Calculated properties

compound & space group & system & functional & remark & result & experimental value \\
\hline
Br3 Cd2 Cs2 F3 & R$\bar{3}$m, no. 166 & - & DFT (PBEsol) & - & elastic stiffness c13 26.39 GPa; elastic stiffness c33 60.50 GPa; elastic stiffness c44 18.06 GPa; Poisson's ratio from the Hill-averaged bulk and shear moduli 0.293; speed of sound (longitudinal, polycrystalline) 3.578 km/s; shear sound speed (polycrystalline) 1.937 km/s & - \\
fcc iron & Fm$\bar{3}$m, no. 225 & - & r2SCAN meta-GGA & not the ground state; doubtful & cell volume per atom 12 Å³ per atom & volume 11.58 Å³/atom (diffraction) \\
Co1 Fe2 Pt1 & Pmmm, no. 47 & - & DFT (PBEsol) & - & density 12.38 g cm⁻³; mean NN distance 2.507 Å; lattice parameter a 2.632 Å; cell length b 3.553 Å; c 5.244 Å; ⟨d$_{NN}$⟩ (Co site, 12-fold coordination) 2.559 Å & - \\
Cd2SSe & P4/mmm & started as Pmm2 & TPSS & - & E − E(P4/mmm) 0.00 meV atom⁻¹ & - \\
marcasite iron disulfide & Pnnm, no. 58 & biaxially strained by +2% in the (001) plane, cell otherwise fixed & HSE06 hybrid DFT & - & calculated electronic band gap 1.9 eV & - \\
CdHgSSe & R3m & -3% biaxial strain in the (0001) plane & revPBE & - & cell volume per atom 27 Å³ per atom & - \\
Al1 Li1 Nb1 P3 & Ama2, no. 40 & - & PET-MAD-S 1.6 (machine-learned potential) & doubtful: it relaxed to a cell whose proportions differ from the given one's by over 8% & cell volume per atom 20 Å³ per atom & - \\
Ir1 Pt1 Si4 Ti2 & Pm, no. 6 & - & DFT (PBE) & - & cell volume per atom 15 Å³ per atom & - \\